Calculated properties

crystal & space group & system & functional & remark & result & experiment \\
\hline
InSbSe2 & C2/m & - & SOGGA & - & ΔE$_{f}$ -0.29 eV/atom & - \\
CH$_{4}$N$_{2}$Se & No. 113 & ε$_{biax}$ = +3% in the (001) plane, all other strains zero & r2SCAN+D3(BJ) & doubtful & hole effective mass (harmonic mean over directions) 2.335 m_e & - \\
orthorhombic SiS2 & Ibam & -1% uniaxial strain along [001] & rev-vdW-DF2 & - & volume 23.9 Å³/atom & unstrained SiS2 (Ibam): volume = 24.65 Å³/atom (diffraction) \\
Al2 As3 Ga4 P3 & No. 6 & under uniaxial strain of +3.6% in the [100] direction & r²SCAN & - & volume 22.0 Å³/atom & - \\